Q: What does PET-MAD-S 1.6 (machine-learned potential) give for Ga2AlP2Sb [I-4m2]?
A: The elastic constant C44 is 53.92 GPa.

Task: estimate the PET-OMat-S+D3(BJ) (machine-learned potential) result for ordered MoS0.25SeTe0.75 [P3m1] (under biaxial strain of +1% in the (0001) plane).
Answer: energy relative to the unstrained cell 2.536 meV/atom and mean in-plane stress, positive in tension 1.893 GPa

Q: What does PET-OMat-S (machine-learned potential) give for CsLaFeTaO6 [F-43m] (remark: without LO-TO splitting)?
A: The highest zone-center phonon frequency is 765 cm-1.

Q: What does SevenNet-l3i5 (machine-learned potential) give for HfW2MoN4 [P-6m2] (+1% axial strain in the [0001] direction)?
A: The volume is 10.7 Å³/atom.

Q: What does r²SCAN give for Hf2SnSe6 [Immm]?
A: The density of states within about 0.2 eV of the Fermi level is 0.413 states/eV per atom.

Task: estimate the HSE06@PBE result for ordered Al0.5Ga0.5As [P-4m2] (under biaxial strain of -0.8% in the (001) plane).
Answer: calculated band gap 1.95 eV

Task: estimate the PBE result for a 2D sheet of AsNbSe4.
Answer: formation energy -0.33 eV/atom

Task: estimate the AM05 result for ordered Rb1.5K1.5AgO [P-4m2].
Answer: shear modulus (Hill average) 11.12 GPa, Young's modulus (Hill average) 27.55 GPa, elastic constant C11 36.49 GPa, elastic constant C12 7.87 GPa and elastic constant C13 8.37 GPa

Task: estimate the PBEsol result for TaAl5 [R-3c] (+2.25% axial strain in the [0001] direction).
Answer: calculated band gap 0.00 eV

Task: estimate the MACE-MPA-0 (machine-learned potential) result for Mo2AlC MAX phase [P6_3/mmc] (under 3 GPa).
Answer: volume 13.1 Å³/atom

Q: What does GFN1-xTB (tight binding) give for a 2D sheet of PtSSe?
A: The calculated smallest direct gap is 1.389 eV.

Q: What does CHGNet 0.3.0+D3(BJ) (machine-learned potential) give for ordered InTe0.5Se0.25S0.25 [P3m1] (under biaxial strain of -0.5% in the (0001) plane) (remark: doubtful: it relaxed to a cell whose proportions differ from the given one's by over 8%)?
A: The volume is 30.9 Å³/atom.

Task: estimate the LAK result for AgSbO3 [R-3] (on the lattice of NaSbO3) (remark: doubtful).
Answer: hole mass (harmonic mean over directions) 2.360 m_e

Measurements on Ag2O3 (Fdd2) find a volume of 12.36 Å³/atom (diffraction).
Task: estimate the PBEsol result for silver(III) oxide [Pn-3m].
Answer: volume 12.7 Å³/atom

Task: estimate the LAK result for Mg4VN4 [P-43m] (ferromagnetic).
Answer: net magnetic moment 0.11 μB/atom

Task: estimate the r²SCAN result for ordered Ba0.2Ca0.8VO3 [P1].
Answer: net magnetic moment 0.11 μB/atom

Task: estimate the PBE result for RhO2 [Fm-3m].
Answer: density of states within about 0.2 eV of the Fermi level 0.460 states/eV per atom and mean Fermi velocity 4.585 10⁵ m/s

Experimentally, unstrained SiO2 (quartz, P3121) has a band gap of 9.3 eV (single crystal, 298 K, indirect).
Task: estimate the HSE06@PBE result for α-cristobalite SiO2 [P41212] (+1% uniaxial strain along [001]).
Answer: calculated band gap 7.40 eV

Task: estimate the PBEsol result for ordered Sc0.6Ga0.4N [C2/m] (under biaxial strain of -1.5% in the (001) plane).
Answer: hole mass (harmonic mean over directions) 0.476 m_e, energy relative to the unstrained cell 6.838 meV/atom and mean in-plane stress, positive in tension -6.888 GPa

In experiments on unstrained VO2 (C4 (rutile type), P42/mnm), the density is 4.65 g/cm³. In experiments on unstrained VO2 (rutile type, P42/mnm), a = 4.55, c = 2.87 Å.
Task: estimate the PBEsol result for rutile vanadium dioxide (+2% axial strain in the [100] direction).
Answer: lattice constant c 2.797 Å, density 4.753 g/cm³, mean distance to the nearest neighbour 1.906 Å, shortest distance from V to its first shell of neighbours 1.906 Å, longest distance from V to its first shell of neighbours 1.927 Å and mean transverse strain -0.813 %

Task: estimate the revTPSS result for Ti2Fe4SnC [P4/mmm].
Answer: volume 11.5 Å³/atom

Task: estimate the rev-vdW-DF2 result for PbBrI [P3m1].
Answer: volume 38.7 Å³/atom

Experiment gives HfB2 (C32, P6/mmm) at ambient pressure a = 3.14, c = 3.47 Å. Experiment gives HfB2 (hexagonal, P6/mmm) at ambient pressure a density of 10.96 g/cm³.
Q: What does PBEsol give for hexagonal hafnium diboride (under 16 GPa)?
A: The lattice constant a is 3.076 Å, the lattice constant c is 3.382 Å, the density is 11.99 g/cm³, the mean distance to the nearest neighbour is 2.001 Å, the shortest distance from Hf to its first shell of neighbours is 2.452 Å and the longest distance from Hf to its first shell of neighbours is 2.452 Å.

As measured, W0.5Mo0.5SSe (alloy, P63/mmc) has an optical gap of 1.74 eV (nanostructure, UV-Vis absorbance).
Q: What does GFN1-xTB (tight binding) give for ordered W0.5Mo0.5SSe [P-6m2] (under biaxial strain of -1% in the (0001) plane)?
A: The calculated smallest direct gap is 1.577 eV.

Q: What does revTPSS give for MnFeNi [I4mm] (+1.5% biaxial strain in the (001) plane) (remark: doubtful: the cells may be in different spin or electronic states, so their differences needn't come from the stated change)?
A: The net magnetic moment is 0.17 μB/atom.

Task: estimate the PBE+D3(BJ) result for TaWSe4 [P-6m2].
Answer: volume 20.5 Å³/atom

Experimentally, BiVO4 (dreyerite, I41/amd) at ambient pressure has a density of 6.25 g/cm³ (X-ray). Experimentally, BiVO4 (dreyerite, zircon type, I41/amd) at ambient pressure has a = 7.303 Å (single crystal, X-ray diffraction).
Task: estimate the PBEsol result for tetragonal zircon bismuth vanadate [I4_1/amd] (under 9 GPa).
Answer: lattice constant a 7.116 Å, lattice constant c 6.338 Å, density 6.703 g/cm³, mean distance to the nearest neighbour 1.802 Å, shortest distance from O to its first shell of neighbours 1.702 Å and longest distance from O to its first shell of neighbours 1.702 Å

Task: estimate the r²SCAN result for Ge5Si2C3 [Cm] (under 4 GPa).
Answer: lattice constant a 20.96 Å, lattice constant b 2.825 Å, lattice constant c 4.691 Å, density 5.560 g/cm³, mean distance to the nearest neighbour 2.013 Å and shortest distance from Ge to its first shell of neighbours 1.909 Å

Measurements on WO3 (P21/c) find a smallest direct gap of 3.5 eV (direct optical gap, photoelectrochemical).
Task: estimate the BLYP result for tungsten trioxide [P-42_1m].
Answer: calculated smallest direct gap 1.102 eV

Experimentally, Ta2O5 (Pmmm) has a volume of 12.73 Å³/atom (diffraction).
Q: What does MACE-MPA-0 (machine-learned potential) give for tantalum pentoxide [Pmm2] (remark: doubtful)?
A: The volume is 12.8 Å³/atom.

Task: estimate the AM05 result for Sn2CGe [P3m1] (+2% uniaxial strain along [0001]).
Answer: density of states within about 0.2 eV of the Fermi level 0.229 states/eV per atom, mean Fermi velocity 4.089 10⁵ m/s, energy relative to the unstrained cell 3.935 meV/atom and uniaxial stress, positive in tension 2.752 GPa

Task: estimate the PBEsol result for ordered Sc0.25Ga0.5Al0.25N [P-42m] (under biaxial strain of -0.5% in the (001) plane).
Answer: mean electron effective mass 0.27 m_e